First-principles data

In experiments on PtB (P63/mmc), the volume is 9.91 Å³/atom (diffraction).
Q: What does DFT (PBEsol) give for PtB [I4/mmm, tetragonal]?
A: The volume is 13.6 Å³/atom.

Q: What does r²SCAN+SOC give for Ti6PtIn [Pm-3] (at 1.5 GPa)?
A: The density of states within about 0.2 eV of the Fermi level is 1.061 states/eV per atom.

Task: estimate the WC result for MgCoMn2 [F-43m, cubic] (with the lattice vectors of Mn2CoAl) (remark: doubtful).
Answer: calculated band gap 0.00 eV

In the lab, VYO4 (I41/a) at ambient pressure shows a = 5.04, c = 11.24 Å (powder, X-ray diffraction). In the lab, VYO4 (I41/amd) at ambient pressure shows a density of 4.22 g/cm³ (298 K).
Q: What does HSE06 hybrid DFT give for scheelite-type VYO4 [I4_1/a, tetragonal] (pressure: 6 GPa)?
A: The lattice constant a is 4.966 Å, the lattice constant c is 11.03 Å, the density is 4.976 g/cm³, the mean distance to the nearest neighbour is 1.808 Å, the shortest distance from O to its first shell of neighbours is 1.705 Å and the longest distance from O to its first shell of neighbours is 1.705 Å.

Q: What does r2SCAN meta-GGA give for AgLiCdSiS4 [I-4]?
A: The calculated smallest direct gap is 2.434 eV.

Task: estimate the HSE06 hybrid DFT result for MgPb4S3Se2 [I4mm, tetragonal] (shear strain of +1.5% between the [100] and [001] directions) (remark: doubtful: the cells may differ in a second way, such as a distortion that only some of them made, so their differences needn't come from the stated change).
Answer: calculated band gap 1.15 eV

Task: estimate the HSE06+D3(BJ) result for MoF6 [Pnma, orthorhombic] (+1.5% strain along [001], no Poisson relaxation).
Answer: calculated smallest direct gap 5.793 eV

Q: What does r2SCAN meta-GGA give for ZrTiSn2Se2 [P4mm] (at 4 GPa)?
A: The volume is 20.5 Å³/atom.